DFT (LDA) gives rhombohedral AsCd$_2$Cl (R3m) a volume of 27.3 Å³ per atom. Experimentally, unstrained Nb3Rh (Pm-3n) has a volume of 16.73 Å³/atom (diffraction). PET-OMAD-S (machine-learned potential) gives Nb3Rh (Pm-3n) (-0.8% biaxial strain in the (001) plane) a volume of 16.5 Å³ per atom. MACE-MPA-0 (machine-learned potential) predicts that CaHfTa2O8 (P2) has a volume of 12.7 Å³ per atom. In the lab, In2Li3 (R-3m) shows a volume of 19.18 Å³/atom (diffraction). vdW-DF-C09 predicts that rhombohedral In$_2$Li$_3$ (R-3m) has a volume of 18.8 Å³ per atom. PET-OMat-S (machine-learned potential) predicts that rhombohedral NiPt (R-3m) (P = 1.5 GPa) has a volume of 13.4 Å³ per atom. MACE-MPA-0 (machine-learned potential) predicts that monoclinic Cu$_7$InO$_4$ (C2/m) (+2.25% (001) biaxial strain) has a volume of 14.6 Å³ per atom. Experiment gives BiO3Sc (C2) at ambient pressure a volume of 13.73 Å³/atom (diffraction). DFT (PBE) gives rhombohedral BiO$_3$Sc (R3c) (P = 3 GPa) a volume of 13.7 Å³ per atom. DFT (PBE) gives BaCaNI (Pmm2) a volume of 33.6 Å³ per atom. When Si2W (I4/mmm) is measured, the volume is 13.48 Å³/atom (diffraction). DFT (PBEsol) gives hexagonal Si$_2$W (P6$_2$22) a volume of 13.4 Å³ per atom. DFT (PBEsol) predicts that monoclinic As$_3$Ga$_2$In (Cm) has a volume of 24.5 Å³ per atom. SevenNet-l3i5+D3(BJ) (machine-learned potential) predicts that tetragonal O$_6$ScSr$_2$Ta (P4/mmm) has a volume of 13.4 Å³ per atom. MACE-MPA-0 (machine-learned potential) gives orthorhombic N$_2$O$_3$Zr$_3$ (Cmc2$_1$) a volume of 14.8 Å³ per atom. In the lab, unstrained Si (Fd-3m) shows a volume of 20.02 Å³/atom (298 K, diffraction). PBE+D3 predicts that β-tin Si (+4.5% [110] uniaxial strain) has a volume of 15.4 Å³ per atom. rev-vdW-DF2 gives rhombohedral SSeW (R3m) a volume of 19.4 Å³ per atom. RPBE gives B2 BeNi a volume of 9.2 Å³ per atom. In the lab, unstrained Ba3O9SrTa2 (P63/mmc) shows a volume of 16.34 Å³/atom (diffraction). SevenNet-l3i5 (machine-learned potential) gives trigonal Ba$_3$O$_9$SrTa$_2$ (P-3m1) (-1% (11-20) biaxial strain) a volume of 15.9 Å³ per atom.